Calculations on O9P3RbZn [R32, rhombohedral] with r2SCAN yield an ordinary refractive index of 1.501 and an index of refraction for c-polarized light of 1.514.
Experiment gives H4Mg3O9Si2 (antigorite) a refractive index of 1.57 (single crystal, at 589 nm, mean index). Experiment gives H4Mg3O9Si2 (serpentine) a refractive index of 1.56 (at 589 nm, single value for birefringent mineral). Calculations on lizardite (H4Mg3O9Si2) [P31m, trigonal] with r2SCAN and r2SCAN+rVV10 yield an ordinary refractive index of 1.567 and an index of refraction for c-polarized light of 1.561.
Calculations on Ga2O4Sn [Ama2, orthorhombic] with r2SCAN yield an index of refraction for a-polarized light of 1.987, a refractive index for polarisation parallel to the b-axis of 1.938 and an index of refraction for c-polarized light of 2.019.
When YF3 (Pnma) is measured, the refractive index is 1.46 (at 2500 nm). With r2SCAN, we obtain for yttrium fluoride (YF3) [P6_3cm, hexagonal] an ordinary refractive index of 1.634 and an index of refraction for c-polarized light of 1.623.
Calculations on Na2S4O6·2H2O [C2, monoclinic] with r2SCAN yield a refractive index for light polarized at θ = 34° from z and φ = 0° from x of 1.542, a refractive index for polarisation parallel to the b-axis of 1.553 and a refractive index for light polarized at θ = 56° from z and φ = 180° from x of 1.679.
In the lab, BaZrSi3O9 (P-6c2) shows a refractive index of 1.6751 (bazirite, at 589 nm, in the basal plane) and a refractive index of 1.685 (bazirite, at 589 nm, along c). Calculations on BaZrSi3O9 [P-6c2] with r2SCAN yield an ordinary refractive index of 1.687 and an index of refraction for c-polarized light of 1.696.
Calculations on Bi2K4Zn [C222_1, orthorhombic] with r2SCAN yield an index of refraction for a-polarized light of 2.347, a refractive index for polarisation parallel to the b-axis of 2.293 and an index of refraction for c-polarized light of 2.922.
With r2SCAN, we obtain for CaGa2O7Sb2 [R32, rhombohedral] an ordinary refractive index of 1.946 and an index of refraction for c-polarized light of 1.787.
Calculations on AgGaSSe [Cc, monoclinic] with r2SCAN yield a refractive index for light polarized at θ = 27° from z and φ = 180° from x of 2.586, a refractive index for polarisation parallel to the b-axis of 2.648 and a refractive index for light polarized at θ = 63° from z and φ = 0° from x of 2.667.
Experimentally, RbH2PO4 (I-42d) has a refractive index of 1.4941 (at 1000 nm, in the basal plane) and a refractive index of 1.4813 (at 500 nm, along c). Calculations on ferroelectric rubidium dihydrogen phosphate with r2SCAN yield an index of refraction for a-polarized light of 1.498, a refractive index for polarisation parallel to the b-axis of 1.511 and an index of refraction for c-polarized light of 1.478.
With r2SCAN, we obtain for CaBiGaB2O7 [Cmm2] an index of refraction for a-polarized light of 2.007, a refractive index for polarisation parallel to the b-axis of 1.928 and an index of refraction for c-polarized light of 1.995.
When Cu2HgI4 (I-42m) is measured, the refractive index is 2.168 (film, at 1064 nm). With r2SCAN, we obtain for beta-copper(I) tetraiodomercurate(II) an ordinary refractive index of 2.532 and an index of refraction for c-polarized light of 2.569.
Calculations on Ca2ZnO3 [Cmc21] with r2SCAN yield an index of refraction for a-polarized light of 1.849, a refractive index for polarisation parallel to the b-axis of 1.834 and an index of refraction for c-polarized light of 1.854.
Calculations on P2Se6Si [R3, rhombohedral] with r2SCAN yield an ordinary refractive index of 3.130 and an index of refraction for c-polarized light of 2.320.
With r2SCAN and r2SCAN+rVV10, we obtain for ordered CdTe0.5S0.5 [P-4m2, tetragonal] an ordinary refractive index of 2.587 and an index of refraction for c-polarized light of 2.573.
Calculations on ordered Hg0.5Cd0.25Zn0.25S [I-42m, tetragonal] with r2SCAN yield an ordinary refractive index of 2.702 and an index of refraction for c-polarized light of 2.671.
With r2SCAN, we obtain for BeCu2Se4Si [I-42m, tetragonal] an ordinary refractive index of 2.762 and an index of refraction for c-polarized light of 2.907.
With r2SCAN, we obtain for barium oxychloride (Ba4OCl6) [P6_3mc, hexagonal] an ordinary refractive index of 1.731 and an index of refraction for c-polarized light of 1.735.
With r2SCAN, we obtain for Ba2In2O5 [Pmm2] an index of refraction for a-polarized light of 2.116, a refractive index for polarisation parallel to the b-axis of 2.150 and an index of refraction for c-polarized light of 2.020.
Calculations on La2Hf2O7 [Cmc21] with r2SCAN yield an index of refraction for a-polarized light of 2.101, a refractive index for polarisation parallel to the b-axis of 2.055 and an index of refraction for c-polarized light of 2.062.
Calculations on calcium tellurite (CaTeO3) [P2_1, monoclinic] with r2SCAN yield a refractive index for light polarized at θ = 67° from z and φ = 0° from x of 1.769, a refractive index for light polarized at θ = 23° from z and φ = 180° from x of 1.825 and a refractive index for polarisation parallel to the b-axis of 1.841.
Calculations on huntite-type erbium aluminum borate with r2SCAN yield an ordinary refractive index of 1.777 and an index of refraction for c-polarized light of 1.704.
Calculations on C4H14Cl2NO8Sm [P21] with r2SCAN and r2SCAN+rVV10 yield a refractive index for polarisation parallel to the b-axis of 1.571, a refractive index for light polarized at θ = 76° from z and φ = 0° from x of 1.594 and a refractive index for light polarized at θ = 14° from z and φ = 180° from x of 1.623.
In the lab, ZnGeN2 (Pna21) shows a refractive index of 2.34 (film, at 632.8 nm, in the basal plane, TM guided mode, assumed to be n_y) and a refractive index of 2.46 (film, at 632.8 nm, along c, ellipsometry). Calculations on chalcopyrite zinc germanium nitride with r2SCAN yield an ordinary refractive index of 2.367 and an index of refraction for c-polarized light of 2.378.
With r2SCAN, we obtain for NaSrAs [P-62m] an ordinary refractive index of 2.701 and an index of refraction for c-polarized light of 2.693.
With r2SCAN, we obtain for Na6O5Pb [I4mm, tetragonal] an ordinary refractive index of 1.831 and an index of refraction for c-polarized light of 1.797.
With r2SCAN, we obtain for AgInSTe [I2_12_12_1, orthorhombic] an index of refraction for a-polarized light of 2.855, a refractive index for polarisation parallel to the b-axis of 2.865 and an index of refraction for c-polarized light of 2.848.
Calculations on Al2B2O7Sn [R32, rhombohedral] with r2SCAN yield an ordinary refractive index of 1.745 and an index of refraction for c-polarized light of 1.611.
With r2SCAN, we obtain for Al6Ca4O16W [I-4, tetragonal] an ordinary refractive index of 1.621 and an index of refraction for c-polarized light of 1.623.
With r2SCAN, we obtain for brownmillerite dicalcium aluminate an index of refraction for a-polarized light of 1.797, a refractive index for polarisation parallel to the b-axis of 1.792 and an index of refraction for c-polarized light of 1.786.
Calculations on GaLaOS2 [Pca2_1, orthorhombic] with r2SCAN yield an index of refraction for a-polarized light of 2.283, a refractive index for polarisation parallel to the b-axis of 2.365 and an index of refraction for c-polarized light of 2.332.
Calculations on O13P4Y2 [C222_1, orthorhombic] with r2SCAN yield an index of refraction for a-polarized light of 1.593, a refractive index for polarisation parallel to the b-axis of 1.621 and an index of refraction for c-polarized light of 1.645.